Computed values

Task: estimate the PBEsol result for Li2TaNbO6 (space group R3) (at 8 GPa).
Answer: low-frequency dielectric constant 35

Task: estimate the WC result for MgCd3S4 (space group Amm2).
Answer: mean atomic volume 24 A^3/atom

Task: estimate the r²SCAN result for CdZnS2 (space group Ima2) (-4.5% biaxial strain in the (100) plane, other dimensions held).
Answer: avg. NN distance rNN 2.318 Å, minimum distance from S to its nearest neighbors 2.253 Å and maximum first-shell bond length around sulfur 2.467 Å

Q: What does PBE give for tetragonal Sr3AlNbO7 (space group I4mm) (remark: doubtful: it includes the strain energy of another functional's geometry)?
A: The formation energy is -2.9 eV/atom.

Task: estimate the PBEsol result for rock-salt MgSe.
Answer: bulk modulus B0 65 GPa
When it is measured, the bulk modulus is 62.8 GPa (powder, energy-dispersive X-ray diffraction under pressure).

Q: What does rVV10 give for GeBi2Sb2Se7 (space group P3m1)?
A: The formation energy is -0.3 eV/atom.

Q: What does rev-vdW-DF2 give for trigonal WHfSe4 (space group P3m1)?
A: The electronic DOS in a window of about ±0.2 eV centered on the Fermi energy is 0.318 states/eV per atom.

Task: estimate the r²SCAN result for orthorhombic MnCoPdNi (space group Pmm2).
Answer: electronic DOS in a window of about ±0.2 eV centered on the Fermi energy 0.496 states/eV per atom, Fermi velocity averaged over the Fermi surface 4.533 10⁵ m/s, spin polarization near the Fermi level -45.03 % and largest local magnetic moment (spin contribution) 3.730 μB

Task: estimate the r²SCAN result for tetragonal KLaZr2Se6 (space group P4/mmm) (at p = 3 GPa).
Answer: mean atomic volume 27 A^3/atom

Q: What does PBEsol give for TiWRu2N2 (space group P4mm)?
A: The electronic DOS in a window of about ±0.2 eV centered on the Fermi energy is 0.697 states/eV per atom.

Task: estimate the MACE-MPA-0 (machine-learned potential) result for rhombohedral Li8CeO6 (space group R-3).
Answer: mean atomic volume 10 A^3/atom

Task: estimate the PBE+rVV10L result for orthorhombic TaW5 (space group Cmmm).
Answer: electronic DOS in a window of about ±0.2 eV centered on the Fermi energy 0.383 states/eV per atom

Task: estimate the PBEsol result for orthorhombic ScVPt2 (space group Amm2) (same cell size and shape as ScTaPt2).
Answer: magnetic moment 0.2 μB per atom

Task: estimate the r²SCAN result for a nanosheet of ordered TiS0.5Se1.5.
Answer: electronic DOS in a window of about ±0.2 eV centered on the Fermi energy 0.198 states/eV per atom

Q: What does LDA give for AgCo2Ni (space group P4mm) (on the lattice of FeCo2Ni)?
A: The electronic DOS in a window of about ±0.2 eV centered on the Fermi energy is 0.984 states/eV per atom, the Fermi velocity averaged over the Fermi surface is 3.010 10⁵ m/s, the spin polarization near the Fermi level is -60.24 % and the largest local magnetic moment (spin contribution) is 1.564 μB.

Q: What does PBEsol give for rock-salt NbC?
A: The electronic DOS in a window of about ±0.2 eV centered on the Fermi energy is 0.360 states/eV per atom and the Fermi velocity averaged over the Fermi surface is 8.206 10⁵ m/s.

Task: estimate the PBEsol result for fluorite-type CoSi2.
Answer: lowest optical-branch frequency at the BZ center (negative for an imaginary mode) 340.1 cm^-1

Task: estimate the PBE+D3(BJ) result for monoclinic HfCl4 (space group P2/c) (uniaxial [100] strain of -1%) (remark: without LO-TO splitting).
Answer: highest-frequency Γ mode without LO–TO splitting 385 cm^-1

Task: estimate the r²SCAN result for orthorhombic Pd5IrGeSi2 (space group Amm2) ((010) in-plane biaxial strain of +3%).
Answer: mean atomic volume 15 A^3/atom

Q: What does GFN1-xTB (tight binding) give for monoclinic NbWS2Se2 (space group Pm)?
A: The electronic DOS in a window of about ±0.4 eV centered on the Fermi energy is 0.546 states/eV per atom.

Task: estimate the PBE result for cubic CoCu2 (space group Fm-3m) (remark: without LO-TO splitting).
Answer: highest-frequency Γ mode without LO–TO splitting 240 cm^-1

Q: What does PBE+D3 give for tetragonal ordered CuIn0.5Al0.5Te2 (space group I-4)?
A: The stiffness matrix element C13 is 43.70 GPa, the stiffness matrix element C33 is 71.33 GPa, the stiffness matrix element C44 is 24.31 GPa, the Poisson's ratio (Voigt–Reuss–Hill average) is 0.330, the polycrystalline longitudinal sound velocity is 3.799 km/s and the transverse wave speed cT in a polycrystalline solid is 1.913 km/s.

Task: estimate the r²SCAN result for MoN (space group F-43m).
Answer: formation energy -0.1 eV/atom
As measured, MoN (phase not stated) has a formation enthalpy of -70 kJ/mol, or -0.363 eV/atom.

Q: What does PBE give for rhombohedral ordered InGa0.5Al0.5Se3 (space group R3)?
A: The lattice parameter a is 6.749 Å, the cell parameter along the c axis is 18.35 Å, the ρ_calc is 5.506 g/cm^3, the avg. NN distance rNN is 2.612 Å, the minimum distance from In to its nearest neighbors is 2.701 Å and the maximum first-shell bond length around indium is 2.925 Å.